hybrid DFT (HSE06) gives the Y₃AsS₂ (112̄0) surface (space group #164) (7.9 Å thick layer) a work function of 2.96 eV. MACE-MPA-0 (machine-learned potential) gives V4FeGe3 (space group I4/mcm) (remark: without LO-TO splitting) a highest zone-center phonon frequency of 350 cm-1. r²SCAN+SOC predicts that the neutral point defect v_Ag in silver aluminum telluride AgAl₂Te₄ (space group #111) (28-atom supercell) has a density of states within about 0.4 eV of the Fermi level of 0.196 states/eV per atom. hybrid DFT (HSE06) gives NbPdGe (space group P-62m) a density of states within about 0.4 eV of the Fermi level of 0.550 states/eV per atom. DFT (LDA) predicts that the CsAuSe₂S (001) surface (space group #15) (10.6 Å thick layer) has a theoretical smallest direct gap of 1.704 eV. DFT (r2SCAN) gives the point defect B_C in Si₄CGe₃ (space group #25) (substituted fraction x = 1/4) a theoretical gap between filled and empty levels of 0.000 eV. TASK predicts that a (001)-oriented surface of lutetium bismuth oxide LuBiO₄ (space group #14) (7.6 Å thick layer) has an electron affinity of 5.35 eV. r²SCAN+SOC predicts that the B19 WIr (110) surface (3.5 Å thick layer) has a surface energy of 3.33 J/m2. DFT (r2SCAN) predicts that intermetallic La₂IrPd (space group #11) (remark: doubtful: it includes the strain energy of another functional's geometry) has a formation energy of -0.87 eV/atom. DFT-PBEsol predicts that the potassium tantalate (101̄1) surface (space group #148) (13.6 Å thick layer) has an ionization energy of 5.99 eV. DFT-PBEsol predicts that a (101̄0)-oriented surface of magnesium rhodium silicide Mg₂RhSi (space group #194) (3.6 Å thick layer) has a work function of 2.88 eV. DFT (r2SCAN) gives intermetallic Ag₅Au₃CuSn₂ (space group #8) a mean distance from Au to its 9 nearest neighbours of 2.844 Å and a mean distance from Ag to its 9 nearest neighbours of 2.883 Å. DFT-PBEsol gives the scandium platinum telluride Sc₆PtTe₂ (space group #189) a lowest optical phonon at the zone centre (negative if imaginary) of 50.02 cm⁻¹. hybrid DFT (HSE06) predicts that Al8As3PSb4 (space group C2) (remark: doubtful) has a mean electron effective mass of 0.33 m_e. hybrid DFT (HSE06) predicts that the potassium lithium fluoride KLi₂F₃ (space group #139) has a theoretical band gap of 9.12 eV. hybrid DFT (HSE06) predicts that the intermetallic NbRu₂NiAl₂ (010) surface (space group #38) (8.4 Å thick layer) (remark: doubtful: it includes the strain energy of another functional's geometry) has a surface energy of 2.20 J/m2. DFT-PBEsol gives a (100)-oriented surface of strontium niobium oxide Sr₂NbO₄ (space group #139) (8.0 Å thick layer) a density of states within about 0.2 eV of the Fermi level of 0.410 states/eV per atom. AM05 predicts that the point defect Ag_Rh in intermetallic Ru₂RhAl₃ (space group #123) (substituted fraction x = 1/4) has a density of states within about 0.4 eV of the Fermi level of 0.524 states/eV per atom. vdW-DF-cx predicts that a (001) thin film of intermetallic Mg₂Sc₂Zr (thickness ≈ 11 Å, indices referred to the ordered cell) has a density of states within about 0.2 eV of the Fermi level of 1.136 states/eV per atom. hybrid DFT (HSE06) predicts that the point defect Al_In (site 1 of 2) in a sheet of indium(III) telluride (substituted fraction x = 1/14) has an electron affinity of 3.67 eV. rVV10 gives the point defect I_Se (site 3 of 5) in Mo₃VSe₇Te (space group #8) (substituted fraction x = 1/28) a density of states within about 0.4 eV of the Fermi level of 0.437 states/eV per atom. hybrid DFT (HSE06) gives the point defect Pb_Ti in magnesium titanium oxide MgTi₂O₄ (space group #141) (substituted fraction x = 1/8) a density of states within about 0.4 eV of the Fermi level of 0.005 states/eV per atom, a net spin moment of the cell of 6 μB and a largest spin moment on one atom of 1.079 μB. As measured, GeSe (orthorhombic layered, Pnma) has an ionisation energy of 5.48 eV (XPS). hybrid DFT (HSE06) predicts that the germanium selenide (010) surface (space group #44) (15.8 Å thick layer) has an ionization energy of 5.38 eV. BEEF-vdW gives the calcium platinum silicide CaPtSi (space group #198) a formation energy of -0.92 eV/atom. MS0 predicts that a neutral S-on-Se antisite in a sheet of SnSSe (24-atom cell, from the pure elements) has a formation energy of -0.14 eV. DFT (LDA) predicts that the barium aluminum gallium selenide Ba₂AlGa₃Se₈ (space group #6) (remark: doubtful: it includes the strain energy of another functional's geometry) has an energy of mixing from BaGa2Se4 and BaAl2Se4 in the Cccm structure of 0.528 meV/atom. DFT (r2SCAN) predicts that BaCuSbTe₃ (space group #11) (remark: doubtful) has a hole mass (harmonic mean over directions) of 0.913 m_e. rev-vdW-DF2+U gives the point defect O_N in lanthanum nickel nitride La₂NiN₂ (space group #139) (substituted fraction x = 1/10) (remark: doubtful: the average over energy may be far from the value at the Fermi level itself, and can even change the other way) a density of states within about 0.4 eV of the Fermi level of 0.161 states/eV per atom. DFT (r2SCAN) gives a (112̄0)-oriented surface of vanadium hafnium niobium carbide VHfNbC₃ (space group #156) (6.2 Å thick layer) a surface energy of 3.26 J/m2. rVV10 gives the point defect As_Te (4-fold site) in TaTe₂Br₂ (space group #12) (substituted fraction x = 1/16) a density of states within about 0.4 eV of the Fermi level of 0.327 states/eV per atom. HSEsol+SOC predicts that a (112̄0)-oriented surface of barium calcium gold arsenide BaCaAu₂As₂ (space group #164) (8.9 Å thick layer) (remark: doubtful: it includes the strain energy of another functional's geometry) has a surface energy of 0.85 J/m2. rVV10 predicts that the tin zirconium bromide SnZrBr₆ (space group #12) (remark: without LO-TO splitting) has a highest zone-center phonon frequency of 209 cm-1.